We ran PBE+U on Ge3O9RbV [P-6c2, hexagonal] and found that its largest on-site spin moment is 0.000 μ_B. We ran r²SCAN on α-FeLiO4P (remark: not the ground state) and found that its largest on-site spin moment is 3.663 μ_B. In the lab, it shows an ordered moment of 3.93 μB (olivine, single crystal, for Fe, 10 K, single-crystal neutron diffraction). We ran PBE+U on CrMn2O8V2 [Cmce, orthorhombic] and found that its largest on-site spin moment is 4.580 μ_B. We ran PBE+U on Gd2NiCu4B4 [C2/m] and found that its largest on-site spin moment is 6.920 μ_B. When Na2NiO7P2 [C2/c, monoclinic] is calculated with r²SCAN, the largest on-site spin moment is 1.710 μ_B. When FeO6Zn5 [Cm, monoclinic] is calculated with r²SCAN, the largest on-site spin moment is 3.337 μ_B. We ran PBE on AsBiMn2O6 [R3, rhombohedral] and found that its largest on-site spin moment is 3.706 μ_B. We ran LDA on NiBrI [R3m] (-1% biaxial strain in the (0001) plane) and found that its largest on-site spin moment is 1.188 μ_B.